Calculated properties

- CdGa2O4 (P-42m), +1.2% biaxial strain in the (001) plane: r2SCAN meta-GGA a 4.388 angstrom, unit cell dimension c 5.170 angstrom, theoretical density 5.269 g/cm3, average nearest-neighbor distance ⟨d<sub>NN</sub>⟩ 1.906 angstrom, distance from oxygen to the closest atom in its first coordination shell 1.858 angstrom, distance from oxygen to the furthest atom in its first coordination sphere 1.858 angstrom; vs expt.: unstrained CdGa2O4 (spinel, Fd-3m): density = 6.62 g/cm³ (X-ray density)
- orthorhombic Al<sub>2</sub>AsInP<sub>2</sub> (Imm2): r2SCAN meta-GGA a 4.000 angstrom, unit cell dimension b 12.06 angstrom, unit cell dimension c 5.675 angstrom, theoretical density 3.708 g/cm3, average nearest-neighbor distance ⟨d<sub>NN</sub>⟩ 2.414 angstrom
- orthorhombic LaMoN<sub>3</sub> (Pmc2<sub>1</sub>), +0.8% axial strain in the [010] direction: r2SCAN meta-GGA a 3.862 angstrom, unit cell dimension b 5.801 angstrom, unit cell dimension c 6.023 angstrom, theoretical density 6.815 g/cm3, average nearest-neighbor distance ⟨d<sub>NN</sub>⟩ 1.974 angstrom, distance from molybdenum to the closest atom in its first coordination shell 1.788 angstrom
- GaAlN2 (P4/mmm), at 3 GPa: r2SCAN meta-GGA a 2.913 angstrom, unit cell dimension c 4.124 angstrom, theoretical density 5.917 g/cm3, average nearest-neighbor distance ⟨d<sub>NN</sub>⟩ 2.060 angstrom, distance from nitrogen to the closest atom in its first coordination shell 2.060 angstrom, distance from nitrogen to the furthest atom in its first coordination sphere 2.062 angstrom
- SiC (Cmmm), at 6 GPa: r²SCAN+D3(BJ) a 3.658 angstrom, unit cell dimension b 9.575 angstrom, unit cell dimension c 3.109 angstrom, theoretical density 2.446 g/cm3, average nearest-neighbor distance ⟨d<sub>NN</sub>⟩ 1.607 angstrom, distance from carbon to the closest atom in its first coordination shell 1.365 angstrom; vs expt.: SiC (hexagonal, P63mc) at ambient pressure: density = 3.2 g/cm³ (300 K)
- r-boron nitride, +1% axial strain in the [11-20] direction: r²SCAN+rVV10 a 2.504 angstrom, unit cell dimension c 9.683 angstrom, theoretical density 2.337 g/cm3, average nearest-neighbor distance ⟨d<sub>NN</sub>⟩ 1.445 angstrom, distance from nitrogen to the closest atom in its first coordination shell 1.445 angstrom, distance from nitrogen to the furthest atom in its first coordination sphere 1.453 angstrom; vs expt.: unstrained BN (r-BN, R3m): a = 2.504, c = 10 Å (298 K, X-ray structural analysis); unstrained BN (rhombohedral, R3m): density = 2.25 g/cm³
- orthorhombic Co<sub>2</sub>PbSn<sub>3</sub> (Fmm2): r2SCAN meta-GGA a 5.495 angstrom, unit cell dimension b 9.088 angstrom, unit cell dimension c 8.972 angstrom, theoretical density 10.10 g/cm3, average nearest-neighbor distance ⟨d<sub>NN</sub>⟩ 2.723 angstrom, distance from lead to the closest atom in its first coordination shell 2.783 angstrom
- orthorhombic Al<sub>2</sub>NP (Pmc2<sub>1</sub>), under 12 GPa: r2SCAN meta-GGA a 3.380 angstrom, unit cell dimension b 5.887 angstrom, unit cell dimension c 5.474 angstrom, theoretical density 3.017 g/cm3, average nearest-neighbor distance ⟨d<sub>NN</sub>⟩ 1.976 angstrom, distance from aluminum to the closest atom in its first coordination shell 1.867 angstrom
- Mg3ZnO4 (C2/m), +1.5% biaxial strain in the (100) plane: r2SCAN meta-GGA a 9.823 angstrom, unit cell dimension b 3.028 angstrom, unit cell dimension c 5.240 angstrom, theoretical density 4.381 g/cm3, average nearest-neighbor distance ⟨d<sub>NN</sub>⟩ 2.116 angstrom, distance from oxygen to the closest atom in its first coordination shell 2.109 angstrom
- rhombohedral ZnSnF<sub>6</sub> (zinc hexafluorostannate) (R-3): r2SCAN meta-GGA (remark: doubtful: two programs disagree under PBEsol) a 5.139 angstrom; vs expt.: a = 5.216, c = 13.801 Å (powder)
- Ti3Nb2Co (P4/mmm): DFT (PBEsol) a 3.057 angstrom, unit cell dimension c 9.895 angstrom, theoretical density 6.972 g/cm3, average nearest-neighbor distance ⟨d<sub>NN</sub>⟩ 2.685 angstrom, mean Co–neighbor distance (8 nearest neighbors) 2.590 angstrom
- orthorhombic As<sub>3</sub>In<sub>6</sub>P<sub>2</sub>Sb (Pmm2): r2SCAN meta-GGA a 4.319 angstrom, unit cell dimension b 13.01 angstrom, unit cell dimension c 6.105 angstrom, theoretical density 5.312 g/cm3, average nearest-neighbor distance ⟨d<sub>NN</sub>⟩ 2.613 angstrom
- cubic CoMnSnTi (F-43m): r2SCAN meta-GGA a 6.023 angstrom, theoretical density 8.525 g/cm3, average nearest-neighbor distance ⟨d<sub>NN</sub>⟩ 2.608 angstrom
- tetragonal Li<sub>2</sub>ZnBr<sub>4</sub> (lithium zinc bromide) (P-42m): r2SCAN meta-GGA a 5.875 angstrom, unit cell dimension c 5.529 angstrom, theoretical density 3.471 g/cm3, average nearest-neighbor distance ⟨d<sub>NN</sub>⟩ 2.456 angstrom, mean Br–neighbor distance (3 nearest neighbors) 2.497 angstrom
- orthorhombic HfNiSi<sub>2</sub> (Pmn2<sub>1</sub>): r2SCAN meta-GGA a 3.829 angstrom, unit cell dimension b 5.665 angstrom, unit cell dimension c 5.130 angstrom, theoretical density 8.754 g/cm3, average nearest-neighbor distance ⟨d<sub>NN</sub>⟩ 2.442 angstrom
- orthorhombic Ba<sub>2</sub>O<sub>3</sub>Sr (Cmcm): r2SCAN meta-GGA a 11.21 angstrom, unit cell dimension b 6.398 angstrom, unit cell dimension c 6.464 angstrom, theoretical density 5.877 g/cm3, average nearest-neighbor distance ⟨d<sub>NN</sub>⟩ 2.629 angstrom, distance from oxygen to the closest atom in its first coordination shell 2.581 angstrom